| compound | space group | system | observed | method | remark | result |
|---|---|---|---|---|---|---|
| (110) B1 CaSe surface | - | 6.2 Å film | - | PET-MAD-S 1.6 (machine-learned potential) | - | specific surface energy 1.0 J m⁻² |
| NaLiNb2O6 | R3 | ruthenium atom occupying a niobium lattice site (site 2 of 2), 1 in 8 | - | MACE-MPA-0 (machine-learned potential) | - | substitution energy E_sub 6.7 eV |
| Mg2Cd2HgSe5 | C2 | - | - | PET-OMat-S+D3(BJ) (machine-learned potential) | - | volume 28 Å^3/atom |
| HfSSe | P-3m1 | phosphorus atom occupying a sulfur lattice site, 12.5% P | - | rev-vdW-DF2 | doubtful | M_tot per cell 0.208 μB; largest atomic spin magnetic moment 0.028 μB |
| MgS | P63mc | - | - | r²SCAN | - | calculated band gap 4.0 eV |
| (11-20) GeSnC2 surface | R3m | 6.8 Å film | - | GGA-PBE | - | E_vac − E_F 4.2 eV |
| HgZnSSe | R3m | neutral missing mercury atom, 28-atom cell | - | rev-vdW-DF2 | - | M_tot per cell 0.001 μB; largest atomic spin magnetic moment 0.000 μB |
| Sn3Ge4Si2C | Cm | - | - | MACE-MPA-0 (machine-learned potential) | - | volume 23 Å^3/atom |
| In4Ga2NSb5 | P3m1 | - | - | r²SCAN | - | volume 30 Å^3/atom |
| Cd6SSe5 | Cm | Br substituting for Se (site 4 of 5), 1 in 15 | - | PBE+D4 | doubtful: it includes the strain energy of another functional's geometry | substitution energy E_sub 0.4 eV |
| Sn2S3Se | P3m1 | bromine atom occupying a sulfur lattice site (site 3 of 3), 1 in 12 | - | PBE+D3(BJ) | - | lattice parameter a 3.732 angstrom; c-axis lattice parameter 11.78 angstrom; ⟨d_NN⟩ (dopant site, 3-fold coordination) 2.867 angstrom; volumetric strain based on volume per atom 2.038 % |
| alpha-SnO | - | - | formation enthalpy -1.481 eV/atom (298 K, Barin thermochemical tables) | PBE+D3(BJ) | - | E_f -1.3 eV per atom |
| Ag | - | slab cut parallel to the (0001) plane, about 7 Å thick, with In for the outermost Ag | - | RPBE | - | calculated band gap 0.0 eV |
| (11-20) NbWCN surface | P3m1 | 5.9 Å film | - | BLYP | - | average DOS within approximately ±0.2 eV of the Fermi level 0.641 states/eV per atom |
| TiNbSi4 | F222 | (110) surface, 8.3 Å film | - | GGA-PBEsol | - | average DOS within approximately ±0.2 eV of the Fermi level 0.524 states/eV per atom |
| W2MoS3Se3 | Cm | - | - | PBE+D3(BJ) | - | E_f -0.8 eV per atom |